Computed values

With r²SCAN, we obtain for the (120) surface of Zn₃CrN₄ in Pmn2₁ (non-spin-polarized) a specific surface energy of 1.1 J/m^2. Calculations on Ca₃Sn₂O₇ in Cmcm with r²SCAN yield a total magnetic moment per atom of 0.0 μB/atom. Calculations on Mn₂Ga in I4/mmm with r²SCAN yield a ρ of 6.85 g/cc, an energy above the convex hull of competing phases of 51 meV/atom, a cohesive energy of 3.24 eV per atom and a D(EF) of 0.82 per eV per atom. Calculations on LiSrP₃O₉ in P1̄ with HSE yield a HSE06 bulk modulus of 46 GPa, a G_HSE06 of 31 GPa and an E (HSE06) of 75 GPa. With r²SCAN, we obtain for Ca3Ga3N5 in P-1 a ρ of 4.37 g/cc, an energy above the convex hull of competing phases of 37 meV/atom and a cohesive energy of 4.35 eV per atom. Calculations on LaNiCd in P-62m with r²SCAN yield a heat of formation of -0.3 eV per atom. Calculations on CdInAlS₄ in I4̄ with r²SCAN yield a volume of 24 Å³ per atom. Calculations on K₂Mg₃H₈ in Cmmm with r2SCANh yield a calculated min. direct gap of 4.98 eV, a ρ of 1.66 g/cc and an energy above the convex hull of competing phases of 25 meV/atom. With r²SCAN, we obtain for NaZnAs in P4/nmm a ρ of 4.48 g/cc, an energy above the convex hull of competing phases of -94 meV/atom and a cohesive energy of 2.35 eV per atom. Calculations on Na₃BO₃ in P2₁/c with diffusion Monte Carlo on cohesion (with LDA's fixed nodes) yield an E_coh (DMC) of 4.65 eV per atom. Calculations on B2 FeRh with r²SCAN yield a largest local moment of 3.43 μ_B, a magnetic polarization J of 1.92 T, a magnitude of the spin polarization at the Fermi level of 82 % and an energy advantage of parallel spin alignment over the best alternative arrangement of 56 meV per magnetic atom. Experimentally, it has an ordered moment of 3.3 μB (CsCl type, for Fe, antiferromagnetic state, low temperature, near-equiatomic) and a saturation moment per atom of 1.85 μB (CsCl-type, polycrystal, 52.0 at.% Rh; high-temperature ferromagnetic phase, extrapolated to 0 K, magnetization). With r²SCAN, we obtain for CrB4 in Pnnm a volume of 7 Å³ per atom. Experimentally, CrB4 (Immm) has a volume of 7.48 Å³/atom (293 K, diffraction).